Calculated properties

PBE0@PBE run on 2H-silicon carbide, (11-20) facet, H-terminated 6.2 Å slab finished: computed band-gap energy = 5.11 eV [experiment: bulk SiC (2H, P63mc): band gap 3.3 eV (indirect)]
HSE06@PBE run on rock-salt NaF (space group Fm-3m), Ag substituting for Na, 1 in 16 finished: computed widest band gap in the vicinity of the Fermi level = 5.266 eV, computed energy of the lowest unoccupied state relative to the highest occupied state = 5.266 eV [experiment: undoped NaF (Fm-3m): band gap 11.5 eV]